Task: estimate the DFT-PBEsol result for zircon-type lutetium orthovanadate [I41/amd] ((001) biaxial strain, ε = +2.4%) (remark: without LO-TO splitting).
Answer: top zone-centre optical mode 880 cm⁻¹
Experimentally, unstrained LuVO4 (I41/amd) has a highest zone-centre phonon of 900 cm⁻¹ (single crystal, polarized micro-Raman spectroscopy).

Q: What does DFT-PBEsol give for tetragonal Nb-Ni compound Nb5Ni [P4/mmm] (remark: without LO-TO splitting)?
A: The top zone-centre optical mode is 231 cm⁻¹.